Relaxed structures from a DFT study of Ca on Sc's site in Sc2O3 (Ia-3)

They can include metastable forms and reference structures, such as a clean host or a free molecule. Learned potentials proposed many of the starting structures, and made any amorphous part.

A periodic cell (CaO48Sc31, charge +2, atomic moments summing to 0.9 μB), relaxed in r2SCAN with forces of up to 0.13 eV/Å left:
80
Lattice="0 0 -9.8336 0 9.8336 0 9.8336 0 0" pbc="T T T"
Ca 9.808 0.021 -9.805
Sc 0.068 4.855 -9.751
Sc 7.31 7.103 -9.717
Sc 2.535 7.604 -9.705
O 3.487 1.27 -8.903
O 6.313 3.637 -8.901
O 1.436 6.118 -8.831
O 8.329 8.516 -8.724
O 0.967 3.466 -8.556
O 6.157 0.936 -8.461
O 8.75 1.513 -8.503
O 3.65 3.975 -8.462
O 8.537 5.83 -8.479
O 5.841 6.308 -8.528
O 4.029 8.421 -8.534
O 1.357 8.751 -8.372
Sc 4.903 2.453 -7.735
Sc 9.827 7.357 -7.685
Sc 7.677 0.029 -7.355
Sc 2.148 4.883 -7.353
Sc 7.031 4.908 -7.378
Sc 2.801 9.803 -7.377
Sc 9.809 2.452 -7.035
Sc 4.931 7.377 -7
O 1.278 0.934 -6.349
O 8.544 3.982 -6.319
O 3.638 5.857 -6.307
O 6.204 8.896 -6.29
O 3.98 1.393 -6.224
O 5.848 3.518 -6.218
O 0.939 6.3 -6.18
O 8.909 8.423 -6.143
O 1.386 3.625 -5.867
O 8.442 1.288 -5.834
O 6.327 6.2 -5.843
O 3.529 8.543 -5.841
Sc 2.466 2.136 -4.977
Sc 4.93 0.006 -4.944
Sc 9.832 0.029 -4.935
Sc 7.367 2.791 -4.949
Sc 0.011 4.885 -4.942
Sc 4.906 4.917 -4.939
Sc 2.487 7.018 -4.926
Sc 7.353 7.735 -4.905
O 6.302 1.297 -3.992
O 3.517 3.639 -3.998
O 8.418 6.187 -3.914
O 1.423 8.565 -3.915
O 0.961 1.438 -3.693
O 8.878 3.509 -3.66
O 3.655 0.967 -3.562
O 1.303 5.829 -3.566
O 3.999 6.309 -3.623
O 5.841 8.456 -3.621
O 6.188 3.966 -3.541
O 8.547 8.92 -3.521
Sc 0.016 7.364 -3.016
Sc 4.907 2.468 -2.829
Sc 2.223 0.104 -2.565
Sc 7.638 4.842 -2.55
Sc 7.016 0.038 -2.468
Sc 2.82 4.924 -2.47
Sc 0.027 2.483 -2.16
Sc 4.921 7.382 -2.102
O 8.485 1.102 -1.498
O 1.301 3.998 -1.389
O 6.34 5.915 -1.382
O 3.476 8.831 -1.367
O 5.804 1.404 -1.302
O 4.003 3.531 -1.31
O 1.491 1.292 -1.084
O 9.332 6.764 -1.068
O 0.599 7.805 -1.094
O 8.44 3.772 -0.964
O 3.588 6.176 -0.93
O 6.276 8.579 -0.937
Sc 4.878 0.013 -0.007
Sc 7.35 2.157 -0.028
Sc 2.487 2.79 -0.04
Sc 4.949 4.902 -0.009

A periodic cell (CaO96Sc63, charge +2, atomic moments summing to 0.9 μB), relaxed in r2SCAN with forces of up to 0.18 eV/Å left:
160
Lattice="-9.8336 -9.8336 0 -9.8336 0 -9.8336 0 -9.8336 -9.8336" pbc="T T T"
Ca -19.385 -19.321 -19.265
O -11.295 -11.078 -18.505
O -13.793 -13.342 -18.383
O -16.015 -15.66 -18.272
Sc -12.644 -14.754 -17.223
Sc -12.058 -9.706 -17.125
Sc -14.777 -12.301 -16.867
Sc -9.87 -7.298 -16.797
O -8.569 -8.902 -16.233
O -13.816 -16.146 -16.059
O -16.057 -13.81 -16.146
O -10.81 -11.25 -16.113
O -13.5 -10.771 -16.119
O -15.681 -18.274 -16.038
O -18.276 -16.022 -15.672
O -13.378 -13.47 -15.703
O -11.223 -8.531 -15.608
Sc -12.294 -16.869 -14.788
Sc -14.761 -14.76 -14.766
Sc -9.818 -9.824 -14.763
Sc -7.366 -7.725 -14.767
Sc -17.236 -12.639 -14.744
Sc -12.349 -11.966 -14.75
O -13.351 -18.394 -13.838
O -16.144 -16.057 -13.826
O -11.244 -13.478 -13.834
O -8.455 -11.136 -13.845
O -13.39 -8.545 -13.827
O -10.765 -16.148 -13.499
O -15.714 -13.375 -13.471
O -13.854 -11.244 -13.468
O -8.895 -8.454 -13.505
O -10.771 -6.292 -13.459
O -13.462 -15.709 -13.384
O -8.548 -13.819 -13.384
O -11.141 -10.792 -13.421
O -6.202 -8.903 -13.368
O -18.411 -13.782 -13.334
Sc -14.735 -17.225 -12.662
Sc -9.846 -12.318 -12.671
Sc -2.819 -9.891 -12.371
Sc -16.878 -14.779 -12.32
Sc -11.945 -14.784 -12.323
Sc -7.723 -9.857 -12.318
Sc -12.67 -9.843 -12.322
Sc -11.935 -4.914 -12.289
Sc -9.708 -17.146 -12.02
Sc -14.792 -12.322 -11.956
Sc -9.844 -7.394 -11.969
Sc -4.905 -12.302 -11.947
O -13.476 -13.832 -11.264
O -11.145 -8.909 -11.272
O -8.548 -5.887 -11.258
O -8.534 -15.612 -11.24
O -8.9 -11.254 -11.159
O -16.281 -10.866 -11.164
O -6.191 -10.778 -11.25
O -13.84 -8.452 -11.153
O -3.851 -8.461 -11.16
O -10.795 -13.406 -11.144
O -5.848 -6.359 -11.142
O -10.7 -3.464 -11.117
O -11.198 -16.187 -10.841
O -16.13 -13.526 -10.776
O -6.285 -13.453 -10.783
O -13.443 -11.13 -10.802
O -3.473 -11.113 -10.768
O -8.453 -8.574 -10.815
O -11.231 -6.205 -10.792
Sc -7.317 -16.781 -9.859
Sc -12.325 -12.66 -9.862
Sc -7.385 -11.957 -9.86
Sc -9.848 -9.856 -9.876
Sc -14.786 -9.794 -9.866
Sc -4.926 -9.845 -9.852
Sc -12.306 -7.731 -9.865
Sc -7.389 -7.057 -9.868
Sc -9.821 -4.95 -9.862
Sc -4.916 -4.958 -9.869
Sc -9.848 -14.778 -9.838
Sc -2.541 -7.659 -9.767
Sc -14.723 -4.896 -9.836
Sc -12.274 -2.799 -9.822
Sc -16.988 -12.075 -9.626
O -11.25 -11.142 -8.958
O -8.45 -13.495 -8.922
O -6.331 -8.565 -8.929
O -16.191 -8.547 -8.888
O -13.349 -6.208 -8.91
O -3.55 -6.208 -8.896
O -8.415 -3.711 -8.917
O -8.892 -16.191 -8.555
O -13.834 -13.389 -8.564
O -5.859 -11.24 -8.569
O -10.795 -8.457 -8.593
O -8.901 -6.345 -8.577
O -11.148 -13.839 -8.472
O -15.563 -11.217 -8.52
O -8.56 -10.795 -8.482
O -13.494 -8.899 -8.484
O -6.216 -5.875 -8.464
O -11.108 -3.979 -8.468
O -3.717 -8.899 -8.434
O -1.169 -8.223 -8.406
O -8.381 -1.155 -8.367
Sc -9.846 -12.312 -7.773
Sc -14.751 -7.367 -7.739
Sc -4.974 -7.38 -7.716
Sc -9.773 -2.544 -7.723
Sc -7.729 -14.746 -7.379
Sc -7.045 -9.854 -7.413
Sc -11.957 -9.845 -7.433
Sc -7.719 -4.976 -7.383
Sc -2.818 -4.928 -7.377
Sc -16.803 -9.848 -7.33
Sc -9.854 -7.391 -7.07
Sc -4.885 -2.491 -7.003
O -8.556 -8.9 -6.371
O -10.775 -11.235 -6.287
O -13.464 -10.774 -6.333
O -11.125 -5.857 -6.341
O -1.307 -5.811 -6.271
O -6.212 -3.994 -6.327
O -8.907 -13.349 -6.217
O -5.876 -8.455 -6.223
O -3.989 -6.329 -6.21
O -8.892 -3.545 -6.216
O -6.352 -11.123 -5.864
O -11.242 -8.553 -5.91
O -8.453 -6.22 -5.883
O -3.527 -3.655 -5.873
O -6.287 -1.307 -5.844
Sc -12.307 -11.938 -5.002
Sc -9.845 -9.832 -5.001
Sc -7.382 -7.718 -4.97
Sc -9.827 -14.728 -4.901
Sc -14.747 -9.836 -4.923
Sc -4.955 -9.845 -4.921
Sc -2.474 -7.004 -4.889
Sc -9.845 -4.931 -4.939
Sc -4.925 -4.93 -4.926
Sc -7.371 -2.821 -4.926
O -6.322 -6.208 -3.997
O -1.417 -3.603 -3.979
O -8.481 -11.129 -3.914
O -11.21 -10.753 -3.719
O -8.906 -8.418 -3.729
O -5.844 -3.52 -3.641
O -3.989 -1.407 -3.641
O -6.223 -8.898 -3.531
O -3.631 -5.839 -3.514
Sc -9.978 -12.235 -2.889
Sc -4.93 -7.362 -2.827
Sc -7.748 -9.74 -2.521
Sc -7.006 -4.889 -2.477
O -9.902 -10.441 -1.565
O -10.79 -9.237 -1.587
O -3.585 -3.955 -1.379
O -5.815 -6.266 -1.308
O -8.254 -8.387 -1.096

A periodic cell (CaO96Sc63, charge +2, atomic moments summing to 0.9 μB), relaxed in r2SCAN:
160
Lattice="-9.8336 -9.8336 0 -9.8336 0 -9.8336 0 -9.8336 -9.8336" pbc="T T T"
Ca -9.853 -9.824 -19.631
O -11.334 -11.161 -18.541
O -13.829 -13.35 -18.361
O -16.028 -15.679 -18.294
Sc -12.645 -14.754 -17.194
Sc -11.978 -9.8 -17.17
Sc -9.84 -7.373 -16.872
Sc -14.763 -12.285 -16.847
O -8.556 -8.896 -16.152
O -16.044 -13.808 -16.145
O -13.475 -10.768 -16.125
O -15.689 -18.269 -16.038
O -13.818 -16.14 -16.04
O -10.774 -11.234 -15.975
O -18.271 -16.034 -15.703
O -13.36 -13.453 -15.682
O -11.22 -8.543 -15.656
Sc -19.659 -14.787 -14.788
Sc -17.189 -12.654 -14.773
Sc -7.376 -7.724 -14.757
Sc -14.756 -19.657 -14.748
Sc -12.298 -16.845 -14.744
Sc -14.752 -14.75 -14.747
Sc -9.833 -14.739 -14.73
Sc -12.301 -11.942 -14.718
Sc -9.83 -9.83 -14.73
O -13.363 -18.364 -13.823
O -16.153 -16.036 -13.817
O -11.227 -13.452 -13.801
O -8.436 -11.112 -13.802
O -13.358 -8.542 -13.812
O -10.779 -16.128 -13.464
O -15.702 -13.355 -13.459
O -8.888 -8.424 -13.459
O -10.787 -6.331 -13.488
O -13.468 -15.68 -13.356
O -18.38 -13.839 -13.409
O -13.841 -11.214 -13.447
O -6.207 -8.892 -13.363
O -8.536 -13.8 -13.337
O -11.13 -10.762 -13.323
Sc -14.76 -17.205 -12.652
Sc -9.832 -12.282 -12.627
Sc -12.017 -5 -12.375
Sc -16.862 -14.758 -12.297
Sc -11.951 -14.732 -12.288
Sc -12.656 -9.825 -12.283
Sc -7.717 -9.827 -12.288
Sc -2.806 -9.798 -12.307
Sc -9.82 -17.192 -11.974
Sc -9.824 -7.362 -11.951
Sc -14.789 -12.295 -11.933
Sc -4.881 -12.277 -11.941
O -11.165 -18.617 -11.333
O -8.534 -15.669 -11.227
O -13.476 -13.793 -11.236
O -16.212 -10.829 -11.184
O -6.192 -10.78 -11.239
O -11.134 -8.846 -11.23
O -8.547 -5.84 -11.216
O -10.783 -13.335 -11.115
O -8.889 -11.216 -11.117
O -13.833 -8.429 -11.127
O -4.008 -8.438 -11.13
O -5.859 -6.314 -11.13
O -10.346 -3.075 -10.907
O -9.245 -2.041 -10.927
O -11.23 -16.005 -10.776
O -16.14 -13.494 -10.756
O -6.253 -13.455 -10.772
O -13.418 -11.109 -10.773
O -3.499 -11.095 -10.766
O -8.445 -8.534 -10.778
O -11.225 -6.097 -10.794
Sc -7.369 -16.861 -9.862
Sc -2.471 -7.698 -9.863
Sc -14.742 -14.762 -9.84
Sc -9.835 -14.744 -9.842
Sc -12.31 -12.628 -9.835
Sc -7.366 -11.944 -9.841
Sc -14.791 -9.819 -9.835
Sc -9.833 -9.821 -9.841
Sc -4.924 -9.828 -9.84
Sc -12.301 -7.701 -9.838
Sc -7.355 -7.036 -9.842
Sc -14.729 -4.917 -9.835
Sc -17.147 -12.056 -9.69
Sc -9.771 -4.978 -9.743
Sc -12.343 -2.738 -9.715
O -8.433 -13.461 -8.903
O -11.239 -11.107 -8.907
O -16.175 -8.551 -8.885
O -6.321 -8.55 -8.903
O -13.351 -6.198 -8.89
O -3.528 -6.203 -8.904
O -8.412 -3.709 -8.817
O -8.885 -16.161 -8.564
O -10.791 -8.418 -8.555
O -13.817 -13.363 -8.544
O -15.643 -11.234 -8.53
O -5.856 -11.228 -8.544
O -8.549 -10.768 -8.453
O -13.479 -8.89 -8.463
O -1.067 -8.335 -8.489
O -8.879 -6.346 -8.534
O -11.129 -4.009 -8.47
O -11.126 -13.802 -8.444
O -3.663 -8.9 -8.436
O -6.199 -5.862 -8.438
O -8.48 -1.082 -8.348
Sc -9.835 -12.286 -7.739
Sc -14.764 -7.374 -7.725
Sc -4.923 -7.378 -7.731
Sc -9.843 -2.478 -7.665
Sc -7.722 -14.75 -7.396
Sc -16.866 -9.852 -7.353
Sc -11.953 -9.826 -7.394
Sc -7.03 -9.834 -7.392
Sc -2.808 -4.917 -7.391
Sc -7.698 -4.945 -7.331
Sc -9.851 -7.375 -7.02
Sc -4.896 -2.458 -7.009
O -13.455 -10.764 -6.31
O -8.55 -8.89 -6.337
O -1.293 -5.854 -6.322
O -11.122 -5.842 -6.305
O -6.196 -3.972 -6.303
O -8.907 -13.351 -6.211
O -10.768 -11.224 -6.209
O -5.855 -8.439 -6.216
O -3.982 -6.311 -6.213
O -8.887 -3.532 -6.167
O -11.238 -8.538 -5.863
O -3.507 -3.632 -5.851
O -6.324 -11.113 -5.848
O -8.454 -6.206 -5.847
O -6.296 -1.291 -5.842
Sc -7.37 -7.695 -4.962
Sc -12.314 -11.925 -4.934
Sc -9.841 -9.796 -4.948
Sc -4.903 -9.831 -4.936
Sc -2.466 -7.043 -4.948
Sc -4.931 -4.908 -4.936
Sc -7.369 -2.796 -4.896
O -6.31 -6.194 -3.985
O -8.421 -11.105 -3.921
O -1.421 -3.648 -3.921
O -8.883 -8.407 -3.694
O -11.115 -10.759 -3.556
O -5.829 -3.52 -3.622
O -3.969 -1.385 -3.634
O -6.176 -8.868 -3.547
O -3.645 -5.866 -3.536
Sc -9.828 -12.304 -3.03
Sc -4.919 -7.363 -2.815
Sc -7.631 -9.726 -2.559
Sc -7.011 -4.9 -2.455
O -3.484 -3.93 -1.369
O -5.829 -6.293 -1.299
O -8.343 -8.542 -1.075

A periodic cell (CaO96Sc63, charge -1), relaxed in r2SCAN:
160
Lattice="-9.8336 -9.8336 0 -9.8336 0 -9.8336 0 -9.8336 -9.8336" pbc="T T T"
O -11.329 -11.184 -18.6
O -13.823 -13.367 -18.373
O -16.035 -15.687 -18.275
Sc -12.651 -14.758 -17.207
Sc -11.965 -9.815 -17.199
Sc -14.746 -12.29 -16.856
Sc -9.858 -7.371 -16.858
O -8.551 -8.89 -16.155
O -16.036 -13.813 -16.147
O -13.468 -10.77 -16.13
O -15.688 -18.275 -16.035
O -13.815 -16.147 -16.036
O -10.768 -11.224 -16.003
O -18.275 -16.035 -15.688
O -13.353 -13.46 -15.684
O -11.224 -8.538 -15.648
Sc -14.75 -14.75 -14.75
Sc -17.207 -12.651 -14.758
Sc -9.834 -9.831 -14.751
Sc -7.378 -7.726 -14.76
Sc -12.291 -16.856 -14.746
Sc -12.288 -11.934 -14.743
O -13.367 -18.373 -13.822
O -16.147 -16.036 -13.815
O -11.224 -13.455 -13.811
O -8.433 -11.12 -13.81
O -13.36 -8.54 -13.81
O -10.77 -16.13 -13.469
O -15.684 -13.353 -13.46
O -13.811 -11.223 -13.456
O -8.891 -8.436 -13.461
O -10.772 -6.307 -13.457
O -13.46 -15.684 -13.354
O -18.373 -13.823 -13.367
O -8.541 -13.81 -13.359
O -6.21 -8.895 -13.36
O -11.12 -10.767 -13.339
Sc -14.758 -17.207 -12.651
Sc -9.83 -12.288 -12.645
Sc -16.855 -14.745 -12.291
Sc -11.934 -14.742 -12.288
Sc -12.645 -9.829 -12.288
Sc -7.725 -9.833 -12.293
Sc -2.809 -9.809 -12.296
Sc -11.941 -4.907 -12.289
Sc -9.815 -17.198 -11.965
Sc -14.742 -12.288 -11.934
Sc -4.907 -12.288 -11.941
Sc -9.834 -7.374 -11.942
O -11.185 -18.6 -11.329
O -8.538 -15.648 -11.224
O -13.456 -13.811 -11.224
O -18.6 -11.328 -11.184
O -16.003 -10.768 -11.225
O -6.205 -10.775 -11.231
O -11.121 -8.893 -11.225
O -8.547 -5.857 -11.234
O -10.767 -13.339 -11.12
O -8.894 -11.225 -11.121
O -13.81 -8.433 -11.12
O -4.019 -8.443 -11.129
O -5.857 -6.308 -11.127
O -10.777 -3.512 -11.117
O -11.225 -16.003 -10.769
O -16.13 -13.468 -10.77
O -6.307 -13.456 -10.772
O -13.339 -11.12 -10.767
O -3.512 -11.117 -10.777
O -8.441 -8.546 -10.774
O -11.231 -6.206 -10.776
Sc -7.371 -16.858 -9.858
Sc -2.469 -7.701 -9.852
Sc -9.832 -14.751 -9.834
Sc -12.288 -12.645 -9.829
Sc -17.199 -11.965 -9.815
Sc -7.375 -11.942 -9.834
Sc -14.752 -9.834 -9.832
Sc -9.834 -9.833 -9.834
Sc -4.916 -9.833 -9.835
Sc -12.293 -7.725 -9.833
Sc -7.379 -7.022 -9.838
Sc -9.835 -4.916 -9.834
Sc -4.917 -4.917 -9.834
Sc -12.296 -2.809 -9.809
O -8.436 -13.461 -8.891
O -11.226 -11.121 -8.894
O -16.155 -8.55 -8.89
O -6.328 -8.546 -8.9
O -13.36 -6.21 -8.895
O -3.538 -6.199 -8.897
O -8.443 -3.664 -8.898
O -8.89 -16.155 -8.55
O -13.811 -13.359 -8.541
O -15.648 -11.223 -8.539
O -5.857 -11.234 -8.547
O -10.774 -8.442 -8.546
O -1.067 -8.338 -8.483
O -8.9 -6.328 -8.547
O -11.12 -13.81 -8.433
O -8.546 -10.774 -8.442
O -13.462 -8.891 -8.436
O -3.665 -8.899 -8.442
O -6.212 -5.856 -8.444
O -11.129 -4.019 -8.444
O -8.483 -1.067 -8.338
Sc -9.833 -12.293 -7.725
Sc -14.76 -7.379 -7.726
Sc -4.925 -7.379 -7.733
Sc -9.852 -2.469 -7.702
Sc -7.726 -14.76 -7.378
Sc -16.858 -9.858 -7.371
Sc -11.942 -9.834 -7.374
Sc -7.022 -9.837 -7.38
Sc -7.733 -4.925 -7.379
Sc -2.812 -4.921 -7.377
Sc -9.838 -7.379 -7.022
Sc -4.91 -2.459 -7.016
O -13.457 -10.772 -6.307
O -8.547 -8.9 -6.328
O -11.127 -5.856 -6.308
O -1.294 -5.844 -6.3
O -6.207 -3.983 -6.313
O -8.896 -13.359 -6.21
O -10.776 -11.231 -6.206
O -5.856 -8.443 -6.212
O -3.984 -6.314 -6.207
O -8.897 -3.537 -6.198
O -6.308 -11.126 -5.858
O -11.234 -8.547 -5.857
O -8.444 -6.212 -5.856
O -3.52 -3.631 -5.853
O -6.3 -1.294 -5.845
Sc -12.289 -11.941 -4.907
Sc -9.834 -9.835 -4.916
Sc -4.917 -9.834 -4.917
Sc -7.379 -7.733 -4.924
Sc -2.46 -7.016 -4.909
Sc -9.834 -4.917 -4.917
Sc -4.917 -4.917 -4.917
Sc 0 -4.917 -4.917
Sc -7.377 -2.811 -4.922
Sc -4.917 0 -4.917
O -8.443 -11.129 -4.019
O -6.314 -6.207 -3.983
O -1.392 -3.631 -3.979
O -8.899 -8.443 -3.664
O -5.853 -3.52 -3.631
O -3.979 -1.392 -3.632
O -11.117 -10.777 -3.512
O -6.199 -8.897 -3.538
O -3.631 -5.853 -3.52
Sc -9.808 -12.296 -2.809
Sc -4.922 -7.377 -2.811
Sc -7.702 -9.851 -2.469
Sc -7.016 -4.909 -2.46
O -3.632 -3.98 -1.392
O -5.844 -6.3 -1.294
O -8.338 -8.482 -1.067
Sc -4.917 -4.917 0
Ca 0 0 0

A periodic cell (CaO96Sc63, charge +1), relaxed in r2SCAN with forces of up to 0.10 eV/Å left:
160
Lattice="-9.8336 -9.8336 0 -9.8336 0 -9.8336 0 -9.8336 -9.8336" pbc="T T T"
O -11.33 -11.161 -18.551
O -13.828 -13.345 -18.363
O -16.028 -15.674 -18.295
Sc -12.645 -14.752 -17.194
Sc -11.972 -9.799 -17.177
Sc -9.846 -7.376 -16.875
Sc -14.758 -12.279 -16.846
O -8.555 -8.894 -16.151
O -16.045 -13.806 -16.147
O -13.476 -10.766 -16.121
O -15.688 -18.267 -16.04
O -13.818 -16.137 -16.042
O -10.772 -11.229 -15.973
O -18.27 -16.032 -15.703
O -13.361 -13.453 -15.683
O -11.217 -8.54 -15.65
Sc -19.659 -14.791 -14.797
Sc -17.187 -12.655 -14.779
Sc -7.376 -7.724 -14.759
Sc -14.757 -19.654 -14.75
Sc -12.298 -16.841 -14.742
Sc -14.748 -14.749 -14.747
Sc -9.836 -14.734 -14.732
Sc -12.297 -11.936 -14.723
Sc -9.837 -9.832 -14.735
O -13.365 -18.364 -13.831
O -16.152 -16.034 -13.82
O -11.226 -13.451 -13.803
O -8.437 -11.11 -13.802
O -13.365 -8.538 -13.813
O -10.776 -16.125 -13.468
O -15.704 -13.354 -13.46
O -8.887 -8.422 -13.46
O -10.787 -6.329 -13.489
O -13.466 -15.678 -13.357
O -18.381 -13.839 -13.414
O -13.845 -11.212 -13.444
O -6.208 -8.891 -13.365
O -8.536 -13.798 -13.339
O -11.135 -10.761 -13.319
Sc -14.756 -17.206 -12.655
Sc -9.835 -12.279 -12.633
Sc -12.018 -5.001 -12.378
Sc -16.86 -14.758 -12.299
Sc -11.947 -14.733 -12.286
Sc -12.661 -9.823 -12.285
Sc -7.718 -9.826 -12.292
Sc -2.808 -9.791 -12.307
Sc -9.829 -17.188 -11.969
Sc -9.824 -7.363 -11.953
Sc -14.788 -12.294 -11.932
Sc -4.882 -12.269 -11.942
O -11.168 -18.619 -11.334
O -8.533 -15.664 -11.227
O -13.476 -13.791 -11.237
O -16.217 -10.826 -11.184
O -6.194 -10.777 -11.241
O -11.138 -8.841 -11.231
O -8.548 -5.838 -11.219
O -10.784 -13.329 -11.117
O -8.892 -11.213 -11.119
O -13.837 -8.427 -11.126
O -4.013 -8.439 -11.135
O -5.861 -6.313 -11.134
O -10.347 -3.074 -10.914
O -9.245 -2.041 -10.934
O -11.225 -16.001 -10.776
O -16.144 -13.492 -10.756
O -6.252 -13.451 -10.773
O -13.425 -11.106 -10.769
O -3.5 -11.094 -10.77
O -8.446 -8.532 -10.78
O -11.224 -6.097 -10.797
Sc -7.376 -16.854 -9.862
Sc -2.468 -7.702 -9.86
Sc -14.742 -14.765 -9.841
Sc -9.84 -14.744 -9.844
Sc -12.311 -12.628 -9.838
Sc -7.365 -11.937 -9.842
Sc -14.792 -9.813 -9.832
Sc -9.834 -9.817 -9.845
Sc -4.916 -9.821 -9.841
Ca -0.023 -9.819 -9.797
Sc -12.305 -7.701 -9.838
Sc -7.352 -7.035 -9.844
Sc -14.731 -4.915 -9.834
Sc -17.149 -12.053 -9.688
Sc -9.773 -4.976 -9.742
Sc -12.342 -2.732 -9.713
O -8.434 -13.455 -8.907
O -11.24 -11.102 -8.914
O -16.175 -8.545 -8.884
O -6.322 -8.548 -8.906
O -13.352 -6.196 -8.892
O -3.531 -6.2 -8.907
O -8.415 -3.706 -8.82
O -8.885 -16.151 -8.563
O -10.793 -8.416 -8.556
O -13.82 -13.362 -8.545
O -15.644 -11.231 -8.532
O -5.857 -11.226 -8.544
O -8.55 -10.764 -8.456
O -13.479 -8.887 -8.463
O -1.065 -8.338 -8.488
O -8.883 -6.344 -8.539
O -11.131 -4.01 -8.475
O -11.129 -13.795 -8.447
O -3.663 -8.9 -8.442
O -6.203 -5.86 -8.441
O -8.481 -1.079 -8.35
Sc -9.838 -12.284 -7.745
Sc -14.765 -7.369 -7.726
Sc -4.916 -7.38 -7.74
Sc -9.852 -2.469 -7.662
Sc -7.726 -14.748 -7.402
Sc -16.867 -9.848 -7.352
Sc -11.952 -9.824 -7.397
Sc -7.03 -9.83 -7.396
Sc -2.809 -4.921 -7.397
Sc -7.702 -4.941 -7.333
Sc -9.854 -7.373 -7.022
Sc -4.898 -2.456 -7.011
O -13.455 -10.764 -6.315
O -8.551 -8.888 -6.341
O -1.294 -5.852 -6.324
O -11.123 -5.841 -6.308
O -6.197 -3.971 -6.305
O -8.908 -13.348 -6.214
O -10.768 -11.221 -6.216
O -5.857 -8.437 -6.217
O -3.984 -6.31 -6.214
O -8.886 -3.532 -6.169
O -11.237 -8.535 -5.866
O -8.455 -6.206 -5.851
O -3.508 -3.631 -5.854
O -6.326 -11.111 -5.85
O -6.296 -1.29 -5.844
Sc -9.846 -9.791 -4.953
Sc -7.374 -7.694 -4.966
Sc -2.462 -7.045 -4.954
Sc -12.317 -11.919 -4.941
Sc -4.9 -9.831 -4.94
Sc -4.932 -4.907 -4.94
Sc -7.374 -2.794 -4.899
O -6.311 -6.193 -3.988
O -8.423 -11.104 -3.926
O -1.423 -3.648 -3.926
O -8.887 -8.407 -3.697
O -11.117 -10.761 -3.564
O -5.83 -3.519 -3.623
O -3.971 -1.384 -3.639
O -6.182 -8.868 -3.546
O -3.645 -5.863 -3.536
Sc -9.83 -12.302 -3.038
Sc -4.921 -7.363 -2.816
Sc -7.637 -9.721 -2.56
Sc -7.012 -4.897 -2.455
O -3.484 -3.929 -1.371
O -5.829 -6.288 -1.299
O -8.345 -8.538 -1.076

A periodic cell (CaO48Sc31, charge +1), relaxed in HSE06 with forces of up to 0.16 eV/Å left:
80
Lattice="0 0 -9.8336 0 9.8336 0 9.8336 0 0" pbc="T T T"
Ca 9.807 0.021 -9.81
Sc 0.075 4.856 -9.756
Sc 7.308 7.102 -9.713
Sc 2.536 7.607 -9.702
O 3.49 1.274 -8.894
O 6.305 3.635 -8.899
O 1.438 6.119 -8.824
O 8.324 8.51 -8.722
O 0.968 3.475 -8.557
O 6.157 0.937 -8.469
O 8.745 1.509 -8.496
O 3.646 3.97 -8.466
O 8.54 5.83 -8.488
O 5.846 6.301 -8.523
O 4.025 8.424 -8.53
O 1.364 8.741 -8.374
Sc 4.907 2.447 -7.741
Sc 9.822 7.362 -7.684
Sc 7.682 0.034 -7.362
Sc 2.141 4.88 -7.357
Sc 7.032 4.903 -7.382
Sc 2.801 9.806 -7.376
Sc 9.804 2.448 -7.041
Sc 4.934 7.376 -6.994
O 1.278 0.935 -6.346
O 8.543 3.98 -6.314
O 3.636 5.855 -6.298
O 6.205 8.895 -6.282
O 3.976 1.384 -6.224
O 5.854 3.525 -6.221
O 0.941 6.292 -6.18
O 8.908 8.435 -6.144
O 1.379 3.62 -5.873
O 8.449 1.292 -5.831
O 6.323 6.205 -5.846
O 3.534 8.537 -5.842
Sc 2.463 2.131 -4.98
Sc 4.931 0.007 -4.94
Sc 9.825 0.036 -4.934
Sc 7.369 2.792 -4.95
Sc 0.011 4.879 -4.943
Sc 4.912 4.913 -4.937
Sc 2.488 7.012 -4.924
Sc 7.355 7.744 -4.906
O 6.294 1.301 -3.994
O 3.525 3.633 -3.996
O 8.424 6.187 -3.905
O 1.417 8.564 -3.905
O 0.967 1.433 -3.694
O 8.872 3.516 -3.661
O 3.653 0.967 -3.564
O 1.304 5.834 -3.574
O 3.996 6.301 -3.621
O 5.842 8.466 -3.618
O 6.192 3.965 -3.54
O 8.546 8.907 -3.526
Sc 0.012 7.365 -3.035
Sc 4.911 2.464 -2.829
Sc 2.213 0.12 -2.565
Sc 7.013 0.044 -2.463
Sc 7.649 4.833 -2.543
Sc 2.828 4.921 -2.464
Sc 0.018 2.485 -2.151
Sc 4.923 7.386 -2.103
O 8.474 1.113 -1.496
O 1.311 4.003 -1.381
O 6.348 5.916 -1.377
O 3.464 8.832 -1.364
O 5.797 1.39 -1.306
O 4.001 3.541 -1.314
O 1.486 1.301 -1.096
O 9.34 6.779 -1.088
O 0.587 7.784 -1.11
O 8.46 3.78 -0.972
O 3.601 6.182 -0.927
O 6.261 8.574 -0.93
Sc 4.879 0.022 -0.003
Sc 7.352 2.153 -0.024
Sc 2.488 2.79 -0.04
Sc 4.949 4.894 -0.005
